DFT results

Within MS2, ZrSnO₄ (Cmmm) is found to have a calculated bandgap of 2.6 eV.

InAl₃Se₄ (P6₃mc) was studied in rVV10, where its calculated bandgap equals 1.0 eV.

B₂NP (Pmn2₁) (P = 6 GPa) was studied in PBE0, where its calculated bandgap equals 1.9 eV.

Bi₂S₃ (R3̄c) was studied in HSE06, where its calculated bandgap equals 1.7 eV. Experimentally, Bi2S3 (phase not stated) has a band gap of 1.3 eV (direct, approximate).

MgY2F8 (C2/m) (+3% uniaxial strain along [010]) was studied in HSE06, where its calculated bandgap equals 9.5 eV.

MgAu₂O₄ (I4₁/a) was studied in optPBE-vdW, where its calculated bandgap equals 1.4 eV.

PtPdAl₂ (Fm3̄m) was studied in vdW-DF-cx, where its calculated bandgap equals 0.0 eV.

AgYAl₄ (Immm) was studied in HSE06, where its calculated bandgap equals 0.0 eV.

Within HSE06, BaSr₃SbBr₅ (Imm2) ((010) in-plane biaxial strain of -2.4%) is found to have a calculated bandgap of 1.9 eV.

Within PBEsol, SrCd₃S₄ (P4/mmm) (fixed SrCa₃S₄ cell) is found to have a calculated bandgap of 0.0 eV.

BeHgZnS₃ (Imm2) ((100) in-plane biaxial strain of -0.75%) was studied in HSE06, where its calculated bandgap equals 2.4 eV.

W₃NbRh₂ (Fmm2) was studied in BEEF-vdW, where its calculated bandgap equals 0.0 eV.

MgNb₂O₆ (C2/m) (fixed MgV₂O₆ cell) was studied in HSE06, where its calculated bandgap equals 5.5 eV. Measurements on unstrained MgNb2O6 (Pbcn) find an optical gap of 4.2 eV (single crystal, 15 K, optical absorption edge).

Ba₂Bi₂S₅ (C2/m) was studied in WC, where its calculated bandgap equals 1.4 eV.

Rb₂Li₂ZnCdSe₄ (C222) was studied in GW (G₀W₀@r2SCAN), where its calculated bandgap equals 3.2 eV.

YWO₄ (Cmmm) ((001) in-plane biaxial strain of -1%) was studied in HSE06, where its calculated bandgap equals 0.0 eV.

Within HSEsol, ZrNiCuAl (F-43m) is found to have a calculated bandgap of 0.0 eV.

Within LDA, ZnTe (P6422) (+1.5% uniaxial strain along [0001]) is found to have a calculated bandgap of 0.7 eV. Measurements on unstrained ZnTe (cubic, F-43m) find a band gap of 2.2 eV (298 K).

TaSe2 (P-6m2) (-3% biaxial strain in the (0001) plane) was studied in HISS+SOC, where its calculated bandgap equals 0.0 eV. In the lab, unstrained TaSe2 (phase not stated) shows a band gap of 0 eV (a metal, no gap).

Within PBEsol+D3, CsBe₄P₃ (P4/mmm) (P = 4 GPa) is found to have a calculated bandgap of 0.9 eV.

Within TM, Mg2SeI2 (P-3m1) (on the lattice of Mg2SeBr2) is found to have a calculated bandgap of 2.5 eV.

Ga₃P₂Sb (I4̄m2) (P = 6 GPa) was studied in DD-PBE0, where its calculated bandgap equals 1.0 eV. As measured, Ga3P2Sb (alloy, F-43m) has a band gap of 1.7 eV (film, spectroscopic ellipsometry).

Ga₂O₃ (Pnma) (fixed Sc₂O₃ cell) was studied in HISS (remark: doubtful: the cells may differ in a second way, such as a distortion that only some of them made, so their differences needn't come from the stated change), where its calculated bandgap equals 3.7 eV. When unstrained Ga2O3 (C2/m) is measured, the band gap is 4.8 eV (approximate).

AuSn (P6/mmm) was studied in PBEsol, where its calculated bandgap equals 0.0 eV. As measured, AuSn (B8_1, P63/mmc) has a band gap of 0 eV (a metal, no gap).

KVBr₄Cl₂ (I4̄m2) was studied in PBEsol+U, where its calculated bandgap equals 0.8 eV.

Sc₂InGaN₄ (R3m) was studied in rev-vdW-DF2, where its calculated bandgap equals 1.0 eV.

SrPtTeO₆ (P312) ((0001) in-plane biaxial strain of -4.5%) was studied in HSE06, where its calculated bandgap equals 4.6 eV.

Within DD-PBE0, Ca₂SSe (R3̄m) (-0.75% uniaxial deformation along [0001]) is found to have a calculated bandgap of 3.4 eV.

Within PBEsol, MoGe₂C₃ (P3m1) (fixed MoSi₂C₃ cell) is found to have a calculated bandgap of 0.0 eV.

Within HSE06, Ti₂S (P3̄m1) (fixed Zr₂S cell) is found to have a calculated bandgap of 0.0 eV. Experiment gives unstrained Ti2S (Pnnm) a band gap of 0 eV (metallic, no gap).

Within HSE06, La2MgScNi4Ga4 (C2/m) is found to have a calculated bandgap of 0.0 eV.

Al₂SSeTe (Cm) was studied in mTASK, where its calculated bandgap equals 2.9 eV.